DFT results

Sc2BAlN4 in P3m1 | r2SCAN (remark: without LO-TO splitting) | highest-frequency Γ mode without LO–TO splitting: 1135 1/cm
Hg2 S4 Sn1 Zn1 in I-42m | PET-OMAD-S (machine-learned potential) | lowest ω_opt(Γ) (< 0 if imaginary): 17.43 1/cm
γ-indium monoselenide, +1.2% biaxial strain parallel to (0001) | rev-vdW-DF2 | E(ε) − E(0): 1.665 meV/atom | mean biaxial stress (tension positive): 0.790 GPa
Al3 In1 N4 in P-43m | revM06 | computed band-gap energy: 5.7 eV
Ag2 Co1 In1 Pd1 in P3m1, +2.4% biaxial strain parallel to (0001) | PBEsol | volume per atom: 18 Å^3/atom
Al2 Ni1 Ru1 Ti2 in P-6m2 | PBEsol | bulk modulus K: 161 GPa
Cd1 N1 Y3 in Pm-3m | r2SCAN (remark: without LO-TO splitting) | highest-frequency Γ mode without LO–TO splitting: 351 1/cm
Cl2 Se2 Ti1 in P-1, in the ZrSe₂Cl₂ lattice | r²SCAN+D3(BJ) (remark: without LO-TO splitting) | highest-frequency Γ mode without LO–TO splitting: 345 1/cm
Cu2 Ge4 Ti1 W1 in P4mm | PBEsol | heat of formation: -0.2 eV per atom
Cl5 I1 Rb6 in P-62m | r²SCAN+rVV10 | RbI–RbCl mixing energy (P63/mmc endmembers as reference): 14.52 meV/atom
As4 B3 Ga1 in R3m, external pressure of 10 GPa | r2SCAN | density of states N(E) averaged over approximately EF ± 0.2 eV: 0.061 states/eV per atom
Ac1 As3 N1 P1 Zn2 in Cm | PET-OMat-S (machine-learned potential) | heat of formation: -0.4 eV per atom
N2 Sc1 Y1 in Pmmn | HSE06 | computed smallest direct gap: 1.018 eV
BaAu in P63/mmc, on the lattice of BaIr | PBEsol | ρ0λ within the basal plane: 19.38 10⁻¹⁶ Ω m² | ρλ along the c-axis: 12.19 10⁻¹⁶ Ω m²
CsC4N3 in P-1 | r2SCAN | computed band-gap energy: 4.1 eV
monoclinic copper germanium sulfide, +1.5% biaxial strain parallel to (001) | HISS | computed smallest direct gap: 1.990 eV | E(ε) − E(0): 4.060 meV/atom | mean biaxial stress (tension positive): 2.331 GPa [measured: unstrained Cu2GeS3 (Cc): band gap 1.59 eV (exciton photoluminescence)]
RbScO2 in P63/mmc, at 1.5 GPa | HSE06 (remark: without LO-TO splitting) | highest-frequency Γ mode without LO–TO splitting: 618 1/cm
IrAl3 in P2/c | PBEsol | heat of formation: -0.5 eV per atom
In2O3 in R-3, +2.25% shear strain between [11-20] and [1-100] | MACE-MPA-0+D3(BJ) (machine-learned potential) | E(ε) − E(0): 1.561 meV/atom | σ_shear: 1.613 GPa
F5 In1 Sn1 in Immm, -0.75% biaxial strain parallel to (001) | AM05 | E(ε) − E(0): 0.727 meV/atom | mean biaxial stress (tension positive): -0.769 GPa
Cd1 Hg1 S4 Zn2 in Cm, external pressure of 2 GPa | HSE06 (remark: without LO-TO splitting) | highest-frequency Γ mode without LO–TO splitting: 328 1/cm
silver aluminum diselenide (AgAlSe₂) in P-4m2, -1.2% biaxial strain parallel to (001) | r2SCAN | volume per atom: 24 Å^3/atom [measured: unstrained AgAlSe2 (I-42d): volume 23.83 Å³/atom (diffraction)]
Li1 Na3 O4 Sr2 in Cm, +1% biaxial strain parallel to (100) | r2SCAN (remark: without LO-TO splitting) | highest-frequency Γ mode without LO–TO splitting: 468 1/cm
Ta2VCo in Immm | HSE06 | density of states N(E) averaged over approximately EF ± 0.4 eV: 0.659 states/eV per atom | DOS spin polarization near EF: -45.21 % | largest local spin magnetic moment μ_spin: 1.979 μB
La1 Mo1 N3 in Pmc2₁ | r²SCAN-L | mh* (harmonic average over directions): 0.978 m_e
In3 N2 P1 in I-4m2 | r2SCAN | density of states N(E) averaged over approximately EF ± 0.2 eV: 0.124 states/eV per atom
S5 Se1 Sn3 in Cm | r²SCAN+rVV10 (remark: doubtful) | CBM effective mass: 0.41 m_e
Co1 In1 Rh2 in Fm-3m | PBEsol | volume per atom: 14 Å^3/atom
Pt3 Si1 Sn2 Ti3 in P3m1 | MS2 (remark: doubtful: it includes the strain energy of another functional's geometry) | heat of formation: -0.9 eV per atom
Hf1 Ir2 Zn1 in P4/mmm | PET-MAD-S 1.6 (machine-learned potential) | bulk modulus K: 219 GPa
B1 Nb1 Te1 in R-3m | rVV10 | stiffness matrix element C33: 79.43 GPa | stiffness matrix element C44: 25.67 GPa | Voigt-Reuss-Hill Poisson ratio ν_VRH: 0.223
As8 Ga9 N1 in P31m, +0.8% biaxial strain parallel to (10-10) | HSE06 | computed smallest direct gap: 0.285 eV